Calculated properties

Crystal	Symmetry	Case	Theory	Remark	Result	experiment
AgZnAsSe4	I-4	-	PBEsol	-	bulk modulus B0 40 GPa	-
Sr4Ti3O10	I4/mmm	under biaxial strain of -1% in the (001) plane	r²SCAN+D3(BJ)	-	lowest ω_opt(Γ) (< 0 if imaginary) 78.27 1/cm; orientationally averaged electronic relative permittivity εr,∞ 5.096; n_avg (long-wavelength limit, mean over directions) 2.257; optical birefringence (extraordinary minus ordinary) -0.049	unstrained Sr4Ti3O10 (I4/mmm): electronic permittivity 4.7 (powder, infrared reflectivity fit)
RbVCl6	C2/m	-	HSE06	-	theoretical Eg (direct) 2.082 eV	-
rock-salt RaSe	-	-	HSE06	-	theoretical band gap 3.06 eV	-
Fr2Na3ICl4	Cm	-	HSE06	doubtful	harmonic average of the effective mass of holes over crystal directions 1.714 mₑ	-
Cs2HfCl4Br2	I4/mmm	-	r²SCAN0	-	theoretical band gap 5.97 eV	-
Ca2ZnWO6	I4/m	-	r2SCAN	-	theoretical Eg (direct) 3.457 eV	-
BaFeSO	P21/m	-	r²SCAN+rVV10	-	harmonic average of the effective mass of holes over crystal directions 5.712 mₑ; maximum spin magnetic moment on a single atom 3.174 μ_B	-
CrCu5	Cmmm	-	MACE-MPA-0 (machine-learned potential)	not the ground state	V/N 12.6 Å³/atom	-
ZrMo2SiC4	P3m1	-	optB86b-vdW	-	V/N 12.9 Å³/atom	-
ordered Sn0.5Ge2.5C	R3m	under biaxial strain of +0.75% in the (0001) plane	PET-OMAD-S (machine-learned potential)	-	strain energy per atom 1.101 meV/atom; average in-plane stress (σxx + σyy)/2 (tensile > 0) 1.210 GPa	-
MgSiO3	R32	-	LDA	-	harmonic average of the effective mass of holes over crystal directions 2.727 mₑ	-
α-WC	-	under biaxial strain of -1.5% in the (11-20) plane	r²SCAN+SOC	-	N(E) within ~0.2 eV of EF 0.137 states/eV per atom; strain energy per atom 13.87 meV/atom; average in-plane stress (σxx + σyy)/2 (tensile > 0) -14.45 GPa	-
NaFeSe2	I-4m2	-	PBEsol	not the ground state	V/N 20.5 Å³/atom	-
In2Al3As3P2	Imm2	-	r2SCAN	-	average electron effective mass 0.22 mₑ	-
W2Cr3Si	Amm2	-	MS1	-	N(E) within ~0.2 eV of EF 0.515 states/eV per atom	-
L12 Fe3Ga	-	shear strain of +3% between the [001] and [110] directions	PBEsol	-	magnetic moment per atom 1.71 μB per atom	-
HgZn3SeTe3	Pmm2	shear strain of +3.38% between the [100] and [010] directions	Stillinger-Weber (force field)	without LO-TO splitting	highest Γ-point phonon frequency 305 1/cm	-
V2Al5Zn	Cmmm	-	PBEsol	-	volumetric mass density 4.379 g/cm^3; average nearest-neighbor distance ⟨dNN⟩ 2.631 Å; a-axis lattice constant 5.275 Å; lattice constant b 8.234 Å; unit-cell parameter c 5.275 Å; mean nearest-neighbour (NN) distance of aluminum for a coordination number of 12 2.732 Å	-
CuAg	P6/mmm	-	PET-OMat-S (machine-learned potential)	without LO-TO splitting	highest Γ-point phonon frequency 235 1/cm	-
ordered TaGe0.5Si1.5	Amm2	-	r2SCAN	-	ΔHf -0.30 eV per atom	-
CaZn2AlSi	I-4m2	-	r2SCAN	-	basal-plane resistivity due to electron-phonon scattering at room temperature 7.833 μΩ·cm; c-axis ρe-ph at room temperature 71.99 μΩ·cm; EPC constant λ 0.236; electronic mean free path at room temperature 19.26 nm	-
ScO	P63/mmc	-	MS-B86bl	-	V/N 11.4 Å³/atom	-
InAl2N3	P3m1	-3% uniaxial strain along [0001]	r2SCAN	-	theoretical Eg (direct) 1.839 eV	-